Computed values

According to r²SCAN+rVV10, defect chalcopyrite cadmium thiogallate has a low-frequency dielectric constant of 9. Experiment gives it a static permittivity of 9.6 (along c, 300 K).

At the r²SCAN level, trigonal Na₃ScBr₆ (P3̄1c, no. 163) shows a low-frequency dielectric constant of 6.

At the r²SCAN level, HgSiO2 (Fd-3m) shows a low-frequency dielectric constant of 10.

At the r²SCAN level, trigonal LiCuZnS₂ (P3m1, no. 156) shows a low-frequency dielectric constant of 20.

At the r²SCAN level, tetragonal CuBeAlTe₃ (I4̄2d, no. 122) shows a low-frequency dielectric constant of 10.

At the HSE level, hexagonal BaHgO₂ (P6̄m2, no. 187) shows a low-frequency dielectric constant of 8.

According to r²SCAN, cubic barium zirconate (Pm3̄m, no. 221) has a low-frequency dielectric constant of 54. As measured, BaZrO3 (Pm-3m) has a static permittivity of 36 (cubic perovskite, ceramic, 300 K, dielectric spectroscopy).

According to r²SCAN+rVV10, monoclinic potassium nitrite (Cm, no. 8) has a low-frequency dielectric constant of 4. As measured, KNO2 (phase not stated) has a static permittivity of 25 (305 K).